{"formula": "KBa2Cu3As3", "sg": "P-62m", "xc": "r2SCAN+rVV10", "total magnetic moment per atom [μB/atom]": 0.00}
{"formula": "Ba2P", "sg": "P-3m1", "xc": "r2SCAN+rVV10", "V/N [Å^3/atom]": 50.1}
{"formula": "LiFeSe2", "sg": "R3m", "xc": "r2SCAN+rVV10", "ρ [g cm⁻³]": 4.04, "E_coh per atom [eV atom⁻¹]": 3.64}
{"formula": "La2CoFeO6", "sg": "R-3", "xc": "r²SCAN", "K_0 [GPa]": 182}
{"formula": "OsAlSi", "sg": "P2_13", "xc": "PBE", "V/N [Å^3/atom]": 16.1}
{"formula": "C14 MoBe2", "sg": "P63/mmc", "xc": "r²SCAN", "K_0 [GPa]": 206}
{"formula": "Mn3ScCr2O9", "sg": "P6_3cm", "xc": "r²SCAN", "total magnetic moment per atom [μB/atom]": 0.67}
{"formula": "Y2O2(CN2)", "sg": "P63/mmc", "xc": "PBE", "V/N [Å^3/atom]": 14.1}
{"formula": "GeCl2", "sg": "Fdd2", "xc": "rev-vdW-DF2", "V/N [Å^3/atom]": 27.1}
{"formula": "YCu2As2", "sg": "I4/mmm", "xc": "r²SCAN", "V/N [Å^3/atom]": 17.5}
{"formula": "Y2Hf2O7", "sg": "Cm", "xc": "r²SCAN", "total magnetic moment per atom [μB/atom]": 0.00}
{"formula": "IrF6", "sg": "R-3", "xc": "r²SCAN", "formation energy from the elements [eV atom⁻¹]": -1.64, "observed": "IrF6 (phase not stated): formation enthalpy -579.7 kJ/mol (298 K)"}
{"formula": "CaCr2P2", "sg": "I4/mmm", "xc": "r²SCAN", "site magnetic moment (max.) [μ_B]": 2.65, "saturation magnetization [T]": 0.00, "absolute DOS spin polarization at E_F [%]": 0.0, "energetic preference for ferromagnetism over the lowest-lying alternative ordering [meV per magnetic atom]": -130}
{"formula": "C2O2S3", "sg": "P2_1", "xc": "r2SCAN+D4", "formation energy from the elements [eV atom⁻¹]": -0.34}
{"formula": "Mg4CdZnN4", "sg": "R-3m", "xc": "r²SCAN", "total magnetic moment per atom [μB/atom]": 0.00}
{"formula": "SrBeSi2N4", "sg": "P-62c", "xc": "PBE", "ρ [g cm⁻³]": 3.53, "energy relative to competing phases [meV/atom]": -50, "E_coh per atom [eV atom⁻¹]": 5.67}
{"formula": "CdInGaTe4", "sg": "I-4", "xc": "HSE06", "V/N [Å^3/atom]": 34.4}
{"formula": "K2H2S3O11", "sg": "C2", "xc": "r2SCAN+rVV10", "total magnetic moment per atom [μB/atom]": 0.00}
{"formula": "AgF2", "sg": "I4_1/a", "xc": "r²SCAN", "total magnetic moment per atom [μB/atom]": 0.00}
{"formula": "Li9Fe5F20", "sg": "C2", "xc": "r2SCAN+U", "formation energy from the elements [eV atom⁻¹]": -2.84}
{"formula": "Na3Fe5O8", "sg": "P-4", "xc": "r2SCAN+U", "ρ [g cm⁻³]": 3.84, "energy relative to competing phases [meV/atom]": 33}
{"formula": "ErVB3", "sg": "P2_1/m", "xc": "PBE", "ρ [g cm⁻³]": 7.68, "energy relative to competing phases [meV/atom]": 14, "D(E_F) [per eV per atom]": 0.35}
{"formula": "Gd2SeBr2", "sg": "R-3m", "xc": "r2SCAN+rVV10", "site magnetic moment (max.) [μ_B]": 7.06, "saturation magnetization [T]": 0.00, "absolute DOS spin polarization at E_F [%]": 0.0, "energetic preference for ferromagnetism over the lowest-lying alternative ordering [meV per magnetic atom]": -44}
{"formula": "ZnCo(OH)4", "sg": "Cm", "xc": "r2SCAN+rVV10", "ρ [g cm⁻³]": 4.04, "energy relative to competing phases [meV/atom]": 47, "E_coh per atom [eV atom⁻¹]": 3.92}
{"formula": "LiNi3Si2O8", "sg": "C2/m", "xc": "HSE06", "site magnetic moment (max.) [μ_B]": 1.67, "saturation magnetization [T]": 0.46, "energetic preference for ferromagnetism over the lowest-lying alternative ordering [meV per magnetic atom]": 2}
{"formula": "Sc2RuHg3", "sg": "P4/mmm", "xc": "r²SCAN", "V/N [Å^3/atom]": 20.4}
{"formula": "LiB", "sg": "P6_3/mmc", "xc": "r²SCAN", "V/N [Å^3/atom]": 10.9}
{"formula": "KLuO2", "sg": "R-3m", "xc": "HSE06", "calculated E_gap [eV]": 5.38}
{"formula": "K2BaPo2", "sg": "P-3m1", "xc": "r²SCAN", "formation energy from the elements [eV atom⁻¹]": -1.36}
{"formula": "Sr2MnGe2O6N", "sg": "P-421m", "xc": "r²SCAN", "formation energy from the elements [eV atom⁻¹]": -2.13}
{"formula": "SrIBr", "sg": "Pnma", "xc": "HSE06", "calculated E_gap [eV]": 4.62, "observed": "optical gap 5.7 eV (78 K)"}
{"formula": "Tl2O3", "sg": "R-3m", "xc": "r²SCAN", "formation energy from the elements [eV atom⁻¹]": -0.63, "observed": "Tl2O3 (Ia-3): formation enthalpy -390.6 kJ/mol (298 K)"}